Computed values

Within PBEsol0, ordered GaTe0.5Se0.25S0.25 [P3m1, no. 156] is found to have a calculated band gap of 1.6 eV.
Sn2SiC [R3m] (at 6 GPa) was studied in rev-vdW-DF2, where its calculated band gap equals 0.0 eV.
Within rev-vdW-DF2, Hf<sub>2</sub>O<sub>8</sub>TiZr [C222] is found to have a calculated band gap of 3.0 eV.
Within PBEsol, B<sub>6</sub>P [R-3m] (+0.5% axial strain in the [0001] direction) is found to have a calculated band gap of 2.4 eV. As measured, unstrained B6P (boron carbide type, R-3m) has a band gap of 3.3 eV (300 K, indirect, E perpendicular to c, optical absorption).
Within PBEsol, BaOSZn [Cmcm] (-3% axial strain in the [100] direction) is found to have a calculated band gap of 2.2 eV. Experiment gives unstrained BaOSZn (Cmcm) a band gap of 3.9 eV (powder, diffuse reflectance).
ZrNbN2 [Amm2] was studied in PBEsol, where its calculated band gap equals 0.0 eV.
Within HSE06@PBE, ReO3-type O<sub>3</sub>W (+2.4% (001) biaxial strain, out-of-plane dimension fixed) is found to have a calculated band gap of 2.0 eV. In the lab, O3W (P21/c) shows a band gap of 2.6 eV (n-type).
Within r²SCAN, C<sub>2</sub>Ge<sub>2</sub>Si<sub>3</sub>Zr [P3m1] is found to have a calculated band gap of 0.0 eV.
BN [Fmm2] was studied in GW (G0W0@PBE), where its calculated band gap equals 5.1 eV. In experiments on BN (hexagonal, P63/mmc), the band gap is 5.95 eV (single crystal, direct).
Within PBE, Ba3ZrTi2O9 [Pmm2] (+1.12% shear strain between [010] and [100]) (remark: doubtful: the cell may not be fully relaxed) is found to have a calculated band gap of 2.1 eV.
Within PBEsol, ClIn<sub>2</sub>PPd<sub>3</sub> [R3m] (external pressure of 5 GPa) is found to have a calculated band gap of 0.0 eV.
O<sub>4</sub>SiZr [Cmmm] (external pressure of 6 GPa) was studied in HSE06@PBE, where its calculated band gap equals 3.4 eV. Measurements on O4SiZr (body-centred tetragonal, I41/amd) at ambient pressure find a band gap of 6.5 eV (approximate).
Within PBE, B2 RuAl [Pm-3m] (+0.8% uniaxial strain along [001]) is found to have a calculated band gap of 0.0 eV. In experiments on unstrained RuAl (Pm-3m), the band gap is 0 eV (metallic, no gap).
HfO<sub>4</sub>Si [F-43m] (-1% biaxial strain parallel to (001)) was studied in HSE06@PBE, where its calculated band gap equals 6.4 eV. In the lab, unstrained HfO4Si (amorphous) shows a band gap of 6.0 eV.
HLiO [P4/nmm] was studied in GW (G0W0@PBE), where its calculated band gap equals 7.5 eV.
TiSiO4 [Pmma] (+2.25% biaxial strain in the (001) plane, other dimensions held) was studied in vdW-DF-cx, where its calculated band gap equals 3.2 eV.